Simulation summary

rMS-RPBEl gives C1 Ge10 Si1 (Cm) (at 4 GPa) a N(E) within ~0.4 eV of E_F of 0.084 states/eV per atom. r2SCAN+D3(BJ) predicts that Se (Cmme) (at 3 GPa) has a unit cell dimension a of 4.083 angstrom, a lattice parameter b of 9.809 angstrom, a c-axis length of 5.144 angstrom, a mass per unit volume of 5.092 g/cm^3, an average nearest-neighbor distance of 2.151 angstrom and a shortest Se–neighbor distance in the first coordination shell of 2.151 angstrom. When Se (α, blue, hexagonal, P3121) at ambient pressure is measured, the density is 4.79 g/cm³ (293 K). DFT (r2SCAN) predicts that Cu1 Sb3 Ti2 (P-4m2) (+1.8% shear strain between [100] and [001]) has an average nearest-neighbor distance of 2.778 angstrom, a shortest Sb–neighbor distance in the first coordination shell of 2.676 angstrom and a first-shell Sb bond distance (max.) of 2.996 angstrom. PET-MAD-S 1.6 (machine-learned potential) predicts that Au2 In3 Sb5 (C2/m) has a volume of 26.2 Å³ per atom. AM05 gives Nb1 Ni2 Ti1 Zn2 (P-3m1) (remark: doubtful: it includes the strain energy of another functional's geometry) a formation energy per atom of -0.29 eV per atom. DFT (r2SCAN) predicts that Fe1 P6 Pt1 (C2/m) has a volume of 15.4 Å³ per atom. rVV10 predicts that Ru1 Ta5 (Cmmm) (+4.5% shear strain between [010] and [100]) has a N(E) within ~0.2 eV of E_F of 0.794 states/eV per atom, an E(ε) − E(0) of 8.276 meV per atom and a shear stress σ_s of 3.546 GPa. HSE06@PBE gives chalcopyrite MgSiN2 (I-42d) (+2.4% biaxial strain in the (001) plane, other dimensions held) a calculated E_g (direct) of 4.945 eV. In experiments on MgSiN2 (Pna21), the smallest direct gap is 6.35 eV (film, optical transmittance). r2SCAN+SOC gives Ca3 Hg1 Zn3 (Imm2) (remark: doubtful: it includes the strain energy of another functional's geometry) a formation energy per atom of -0.35 eV per atom. hybrid DFT (HSE06) gives As1 Cr1 S2 (C2/m) a calculated E_g of 0.00 eV. hybrid DFT (HSE06) gives SrLa2Te2F4 (I4/mmm) a calculated E_g (direct) of 1.365 eV. DFT (LDA) predicts that C18H8N4O2 (P2_1/c) (at 4 GPa) has a calculated E_g of 0.79 eV.